| formula | symmetry | expt. | functional | average volume per atom [Å^3/atom] |
|---|---|---|---|---|
| W4Se2STe5 | Cm | - | rev-vdW-DF2 | 24 |
| tetragonal Ta5VNi2 | P-4m2 | - | SOGGA | 15 |
| BaCdBiF | P4/nmm | - | r2SCAN+D3(BJ) | 26 |
| rhombohedral ScIn2AlN4 | R3m | - | r2SCAN+D3(BJ)-ATM | 11 |
| Ru4CoIr7 | C2 | - | MACE-MPA-0 (machine-learned potential) | 14 |
| trigonal Nb2Ru | P-3m1 | - | PET-OMat-S (machine-learned potential) | 17 |
| monoclinic Cr2Hf2C3 | C2/m | - | GGA-PBEsol | 11 |
| RbKGa2H2 | Cm | - | SevenNet-l3i5+D3(BJ) (machine-learned potential) | 22 |
| monoclinic Ba2Pd2LiAgZn2 | Pm | - | HSE | 25 |
| tetragonal H8N2IBr | P4mm | - | rev-vdW-DF2 | 12 |
| Si2GeO6 | C2 | - | rigid-ion Morse (force field) | 14 |
| Mg6Tl3InGa6 | C2 | - | GGA-PBEsol | 21 |
| trigonal LaAuZnAs2 | P3m1 | - | r²SCAN | 23 |
| Pt2Pd6AsP | Cm | - | GGA-PBEsol | 15 |
| La3SnSb2 | Immm | - | PET-MAD-S 1.6 (machine-learned potential) | 35 |
| hexagonal Y3Ag3Si2Ge | P-62m | - | MACE-MPA-0 (machine-learned potential) | 21 |
| tetragonal IrPtGe4 | I41/amd | - | PET-OMAD-S (machine-learned potential) | 17 |
| monoclinic HgZn4Se3Te2 | C2 | - | r²SCAN | 26 |
| tetragonal BaMgAu | P4/nmm | - | GGA-PBEsol | 29 |
| ZrO2 | P42/nmc | volume = 11.13 Å³/atom (diffraction) | M06-SX | 11 |
| cubic Ni2As | Fm-3m | - | MACE-MPA-0 (machine-learned potential) | 14 |
| monoclinic Hf7ZrC4S2O2 | Pm | - | SevenNet-l3i5 (machine-learned potential) | 14 |
| monoclinic Li4Si2TeSe4S | Cm | - | r²SCAN | 24 |
| Sc7Ge2Te2 | Imm2 | - | r2SCAN+rVV10 | 22 |